Simulation summary

formula; space group; theory; remark; result; experiment
CuInSn2SiN4; P21/c; r2SCAN+rVV10; -; V/N 14 Å³ per atom; -
AlBi₂In; P3; r2SCAN+rVV10; -; E_f 0.0 eV/atom; -
Br₂Ca₂S; P3̄m1; r2SCAN+rVV10; -; "density ρ 3.21 g/cm^3; E_compound − E_competing phases 9 meV per atom; atomization energy per atom 4.46 eV/atom"; -
BaTa3Zn5; P-3m1; r2SCAN meta-GGA; -; V/N 22 Å³ per atom; -
Zr2VSi; P4/n; r2SCAN meta-GGA; -; "density ρ 5.98 g/cm^3; E_compound − E_competing phases 46 meV per atom; atomization energy per atom 5.75 eV/atom; electronic DOS g(EF) 0.58 per eV per atom"; -
Al₂O₅Si; Imm2; r2SCAN, harmonic; -; "frequency of the lowest-lying optic mode at the Brillouin-zone centre (r²SCAN, imaginary taken as negative) 190 cm-1; largest vibrational wavenumber at the Brillouin-zone centre (r2SCAN, LO shift omitted) 1035 cm-1; lowest r2SCAN phonon frequency at zone-boundary points q = G/2 (negative if imaginary) 24 cm-1; largest-magnitude imaginary frequency in the r2SCAN phonon spectrum (shown as negative, 0 if none) 0 cm-1; r²SCAN maximum phonon frequency ω_max 1097 cm-1; average phonon frequency (r2SCAN) 527 cm-1"; -
Fe₂GaO₆V; Pna2₁; r2SCAN+U; -; V/N 11 Å³ per atom; -
Li2C2; Immm; r2SCAN meta-GGA; -; K0 44 GPa; bulk modulus = 39 GPa (powder, synchrotron XRD in a diamond anvil cell)
Al₂AsP; P4̄m2; the RPA on formation and cohesion (on r2SCAN's orbitals); from grey As; formation energy from exact exchange plus RPA correlation (EXX+RPA) -0.73 eV/atom; -
hexagonal mercury(II) oxide; -; r2SCAN+rVV10; -; V/N 16 Å³ per atom; HgO (Imm2): volume = 16.13 Å³/atom (diffraction)
dicalcium silicide; Pbcm; r2SCAN meta-GGA; -; E_f -0.5 eV/atom; Ca2Si (Pnma): formation enthalpy = -168 kJ/mol (powder, 298 K, Knudsen effusion mass spectrometry and microbalance)
CsFeMoO5; P21; r2SCAN meta-GGA; -; E_compound − E_competing phases 48 meV per atom; -
V6InGa; P4/mmm; r2SCAN meta-GGA; -; "largest site-resolved magnetic moment 1.96 μB; magnetisation μ0M 0.00 T; energy of the lowest non-ferromagnetic order relative to the ferromagnetic state -279 meV per magnetic atom"; -
Mn2FeAl3; P-3m1; DFT (PBEsol); -; "shear modulus 59 GPa; tensile modulus 157 GPa"; -
Rb₂SbScSe₄; R3̄m; vdW-DF3-opt2; -; E_f -1.2 eV/atom; -
Mg2AsBr; I-42d; diffusion Monte Carlo on cohesion (with LDA's fixed nodes, against r2SCAN); -; DMC correction to E_coh -0.05 eV/atom; -